PbCdSe2 in Cm by PBEsol → density 6.341 g/cm³, mean distance to the nearest neighbour 2.697 Å, lattice constant a 13.16 Å, lattice constant b 4.379 Å, lattice constant c 17.71 Å, β of the conventional cell 101.5 °
Ga6AlP3As4 in No. 160, under biaxial strain of -1% in the (0001) plane by RPBE → hole mass (harmonic mean over directions) 0.210 m_e
GaAlPSb in No. 25 by MACE-MPA-0 (machine-learned potential) → energy of formation -0.3 eV per atom
Sr2MgGe2O7 in P-421m, -0.5% uniaxial strain along [001] by r2SCAN → volume 15 Å³ per atom
Nb3Co in Pm-3n by optB88-vdW → theoretical band gap 0.0 eV
HfSnO4 in No. 115, pressure: 3 GPa by PBE → lattice constant a 3.579 Å, lattice constant c 5.349 Å, density 8.753 g/cm³, mean distance to the nearest neighbour 2.046 Å
SiSn in No. 164 by revPBE → density of states within about 0.2 eV of the Fermi level 0.297 states/eV per atom
TiNi in P4/mmm by PBEsol → volume 13 Å³ per atom [experiment: TiNi (P21/m): volume 13.70 Å³/atom (diffraction)]
Au2CuSn3 in No. 12, under biaxial strain of +1% in the (001) plane by PBE → longest distance from Au to its first shell of neighbours 2.958 Å, strain normal to the (001) plane -1.048 %
K2SbNbO6 in No. 225 by PBE → volume 13 Å³ per atom
TaSnTe4, sheet, under an in-plane biaxial strain of +2% by RPBE+SOC → work function 4.9 eV
AgMnRhF6 in P42nm by r2SCAN → net moment 0.0 μB per atom